Computed values

## cesium silver bismuth chloride double perovskite
SevenNet-0 (machine-learned potential) results
formation energy: -1.4 eV per atom

## Li3Ni4NbO8 (C2/m)
PBE+U results
formation energy: -1.9 eV per atom

## Co2Ni2SiGe3 (Pm), (001) in-plane biaxial strain of -0.8%
SevenNet-l3i5 (machine-learned potential) results
energy relative to the unstrained cell: 0.842 meV/atom
mean in-plane stress, positive in tension: -1.316 GPa

## Hg2Zn6S7Se (P3m1), +2% biaxial strain in the (11-20) plane
GGA-PBE results
strain normal to the (11-20) plane: -1.634 %

## Sn2Se3Te, 2D slab, keeping the Pt2Se3Te lattice
PBE+D3(BJ) results
remark: doubtful
work function: 5.0 eV

## Ga4P (P-43m)
MACE-MPA-0 (machine-learned potential) results
remark: doubtful: it includes the strain energy of another functional's geometry
formation energy: 0.1 eV per atom

## Ta2WCN2 (P-6m2)
PET-OMat-S (machine-learned potential) results
bulk modulus: 333 GPa

## Sc2InN3 (Immm)
PET-OMAD-S (machine-learned potential) results
volume: 12 Å³ per atom

## rhombohedral germanium telluride, 4.5 GPa
r²SCAN results
change in volume: -9.851 %

## CsCl-type LaCd
GGA-PBEsol results
volume: 29 Å³ per atom
measured: volume = 29.66 Å³/atom (diffraction)

## RuCoSn8 (I-4c2)
rev-vdW-DF2 results
volume: 23 Å³ per atom

## Pd2Se3S (P21), +1% uniaxial strain along [010]
rev-vdW-DF2 results
lattice constant a: 5.786 Å
lattice constant b: 5.933 Å
lattice constant c: 7.276 Å
density: 6.406 g/cm³
mean distance to the nearest neighbour: 2.361 Å
shortest distance from S to its first shell of neighbours: 2.281 Å

## Y2GaSn2As (Amm2)
GGA-PBE results
lattice constant a: 6.168 Å
lattice constant b: 4.415 Å
lattice constant c: 10.67 Å
density: 6.402 g/cm³
mean distance to the nearest neighbour: 2.978 Å
shortest distance from Y to its first shell of neighbours: 2.935 Å

## MnAlO3 (P-1), (001) in-plane biaxial strain of +1.2%
MACE-MPA-0 (machine-learned potential) results
volume: 10 Å³ per atom

## scandium aluminate (R3m)
TPSS results
volume: 10 Å³ per atom
measured: ScAlO3 (Pnma): volume = 9.30 Å³/atom (293 K, diffraction)

## TaRu2IrO8 (Imm2), 10 GPa
SevenNet-l3i5 (machine-learned potential) results
volume: 11 Å³ per atom